Calculated properties

* Hf2ZrTiN4 in Cm, #8, ε_biax = +3% in the (001) plane: LDA calculated band-gap energy 0.00 eV
* TiZr2O6 in Immm, #71: HSE06 calculated band-gap energy 3.27 eV
* Zr4Al3C6 in P63/mmc, -1% uniaxial strain along [11-20]: PBEsol calculated band-gap energy 0.00 eV
* Si5C3Ge2 in R3m, #160, ε_biax = +3% in the (0001) plane: PBE a-axis lattice constant 3.385 angstrom, length of lattice vector c 43.57 angstrom, crystallographic density Dx 3.706 g/cc, mean distance to the closest neighbouring atom 2.007 angstrom, shortest bond length from C to its first coordination sphere 1.899 angstrom, maximum first-shell bond length around carbon 2.033 angstrom
* ScTiBiAlO6 in R3, #146, ε_biax = +0.8% in the (0001) plane: CHGNet 0.3.0 (machine-learned potential) average volume per atom 11.9 A^3/atom
* Co2Ni3Al5 in Cmmm, #65: PET-OMat-S (machine-learned potential) G_VRH 73.74 GPa, Young's modulus (Voigt–Reuss–Hill average) 192.3 GPa
* C2Si3 in Cm, #8, uniaxial strain ∥ [100]: -3.6%, transverse dimensions constant: PBEsol calculated band-gap energy 0.00 eV
* Hf2ZrGeSe8 in R3m, #160: PBEsol crystallographic density Dx 7.432 g/cc, mean distance to the closest neighbouring atom 2.674 angstrom, a-axis lattice constant 4.924 angstrom, length of lattice vector c 36.79 angstrom, average first-shell bond length around the Se site 3.000 angstrom
* PbSi3C2Ge2 in Cmm2, #35, P = 5 GPa: r2SCAN electronic DOS in a window of about ±0.2 eV centered on the Fermi energy 0.239 states/eV per atom
* NbCrZn4 in P63/mmc, #194: PBE net magnetic moment μ 0.00 μ_B/atom
* Mn2TeSe in R-3m: PBEsol crystallographic density Dx 6.446 g/cc, mean distance to the closest neighbouring atom 2.684 angstrom, a-axis lattice constant 3.858 angstrom, length of lattice vector c 18.97 angstrom, Te-site bond length averaged over the 6 nearest neighbours 2.838 angstrom
* SnSi3O8 in C2/m, #12, +1.5% shear deformation between [100] and [010]: PBE harmonic mean of the directional hole effective masses 1.360 m_e, strain energy 1.071 meV atom⁻¹, tangential stress 2.517 GPa
* wurtzite GaSb in P63mc: r2SCAN bulk elastic modulus 54 GPa [experiment: GaSb (F-43m): bulk modulus 57.92 GPa]
* PtNi2 in Immm, #71: PBE average volume per atom 12.6 A^3/atom
* TaWMo2Se8 in Pmm2, #25, ε_biax = +2% in the (010) plane: PBE+D3(BJ) average volume per atom 20.7 A^3/atom
* Sc3YIn2Ga3N9 in P31m, #157: HSEsol calculated band-gap energy 2.99 eV
* Pb2HfTiO6 in P4mm, #99: r2SCAN+rVV10 (remark: doubtful) effective mass of electrons 1.01 m_e
* orthorhombic Ca3NAs: PW91 harmonic mean of the directional hole effective masses 0.257 m_e
* HfSn3Se8 in Cmmm: MACE-MPA-0 (machine-learned potential) bulk elastic modulus 40 GPa
* BAlN2 in P3m1, #156: PBE calculated band-gap energy 3.96 eV
* MgCd4ZnS6 in P3m1, #156, ε_biax = -1.2% in the (10-10) plane: HSE06@PBE calculated direct gap Eg,dir 2.332 eV
* Te2GeO6 in P21/c: PBEsol average volume per atom 14.7 A^3/atom [experiment: volume 14.81 Å³/atom (293 K, diffraction)]
* BiSb3Se3Te3 in R3m: rev-vdW-DF2 (remark: doubtful: it includes the strain energy of another functional's geometry) ΔHf -0.21 eV/atom
* Mg10GeBi in C2, #5: LDA electronic DOS in a window of about ±0.4 eV centered on the Fermi energy 0.420 states/eV per atom
* BaCuPbO4 in I4mm, #107: PBEsol a-axis lattice constant 3.907 angstrom, length of lattice vector c 12.56 angstrom, crystallographic density Dx 8.178 g/cc, mean distance to the closest neighbouring atom 2.104 angstrom, shortest bond length from Ba to its first coordination sphere 2.535 angstrom, maximum first-shell bond length around barium 2.781 angstrom
* SnSi3CGe3 in Cm, #8, uniaxial strain ∥ [010]: +1.5%, transverse dimensions constant: GFN1-xTB (tight binding) calculated band-gap energy 0.00 eV
* Rb2EuZn7 in Cmcm, #63: PBE+U a-axis lattice constant 4.709 angstrom, lattice constant b 11.29 angstrom, length of lattice vector c 20.66 angstrom
* Heusler MgNi2In in Fm-3m, #225, ε_biax = -0.75% in the (001) plane: AM05 average volume per atom 14.1 A^3/atom
* HfVSe4 in P4/mmm, #123: PBE largest local spin magnetic moment μ_spin 1.946 μ_B
* rock salt GeSe in Fm-3m, #225: PBE average volume per atom 23.3 A^3/atom [experiment: GeSe (Pnma): volume 22.91 Å³/atom (diffraction)]
* In5Ga3Se5S3 in Pm, +3% biaxial strain in the (001) plane: PBE+D3(BJ) strain energy 12.13 meV atom⁻¹, mean in-plane stress σ∥ (positive = tensile) 2.362 GPa
* Ga4As3Sb in Cm, #8, ε_biax = +0.5% in the (001) plane: PBEsol average volume per atom 24.3 A^3/atom